{"formula": "GaP", "experiment": "shear modulus = 56.5 GPa, Young's modulus = 139 GPa (polycrystal, 298 K), C11 = 140.5 GPa (quoted from Yogurtcu et al. 1981), C12 = 62.53 GPa (zincblende, single crystal, 300 K, n-type, 1-8e16 cm-3), C44 = 70.47 GPa (zincblende, single crystal, 300 K, n-type, 1-8e16 cm-3), Poisson's ratio = 0.31 (single crystal)", "xc": "GFN1-xTB (tight binding)", "G_VRH [GPa]": 39.46, "polycrystalline Young's modulus (Hill) [GPa]": 99.35, "elastic tensor component C11 [GPa]": 105.6, "elastic tensor component C12 [GPa]": 50.26, "elastic tensor component C44 [GPa]": 50.08, "isotropic Poisson ratio (VRH)": 0.259}
{"formula": "rutile SnO2", "sg": "P4_2/mnm", "experiment": "shear modulus = 98 GPa (polycrystal, 293 K), Young's modulus = 263 GPa (298 K), C11 = 262 GPa (single crystal, ultrasonic pulse superposition), C12 = 177 GPa (single crystal, ultrasonic pulse superposition), C13 = 155.5 GPa (single crystal), C33 = 449.6 GPa (single crystal)", "xc": "rigid-ion Morse (force field)", "G_VRH [GPa]": 116.7, "polycrystalline Young's modulus (Hill) [GPa]": 296.1, "elastic tensor component C11 [GPa]": 302.2, "elastic tensor component C12 [GPa]": 188.1, "elastic tensor component C13 [GPa]": 131.4, "elastic tensor component C33 [GPa]": 421.6}